DFT results

[PBE] ordered CuIn0.5Ga0.5O2 (space group #164): bulk modulus K = 130 GPa
[PBEsol] LiTaO3 (space group #127): formation energy per atom = -2.69 eV per atom; vs experimental value: LiTaO3 (hexagonal, R3c): formation enthalpy = -1419.2 kJ/mol (298 K)
[PBE] Fe2Co3Cu3 (space group #115): calculated energy band gap = 0.00 eV
[WC] WMoC (space group #156), uniaxial ε_[1-100] = -4.5%, ε_⊥ = 0: N(E) within ~0.2 eV of E_F = 0.473 states/eV per atom, average Fermi velocity = 6.657 10⁵ m/s, energy difference ΔE with respect to the unstrained lattice = 45.88 meV per atom, uniaxial stress (tension positive) = -26.50 GPa
[PBE] α-AlF3 (space group #167) (remark: doubtful): average volume per atom = 11.6 Å3/atom; vs experimental value: volume = 10.90 Å³/atom (diffraction)
[rev-vdW-DF2] InBN2 (space group #187) (remark: without LO-TO splitting): highest-frequency Γ mode without LO–TO splitting = 874 cm^-1
[rev-vdW-DF2] Cs2PbSnBr2Cl4 (space group #139): formation energy per atom = -1.61 eV per atom
[GFN1-xTB (tight binding)] W2SSe3 (space group P-6m2): average volume per atom = 18.3 Å3/atom
[LDA] CaZnAsF (space group #187), at 6 gigapascals: calculated direct gap E_g,dir = 1.602 eV
[PBEsol] rutile MgF2 (space group #136): length of lattice vector a = 4.625 angstrom, c = 3.055 angstrom, ρ_calc = 3.166 g/cc, mean nearest-neighbor separation = 1.984 angstrom, shortest center-to-vertex distance in the Mg coordination polyhedron = 1.984 angstrom, maximum first-shell Mg–neighbour separation r_max = 1.997 angstrom; vs experimental value: a = 4.628 Å (X-ray diffraction), density = 3.15 g/cm³ (sellaite, 298 K)
[PBEsol] ordered Ge0.5SiSn0.5C (space group #8), -1.5% biaxial strain parallel to (100): N(E) within ~0.2 eV of E_F = 0.127 states/eV per atom, energy difference ΔE with respect to the unstrained lattice = 5.852 meV per atom, average in-plane stress (σ_xx + σ_yy)/2 (tensile > 0) = -4.140 GPa
[optB88-vdW] TaVMo2Se8 (space group P-6m2): calculated energy band gap = 0.00 eV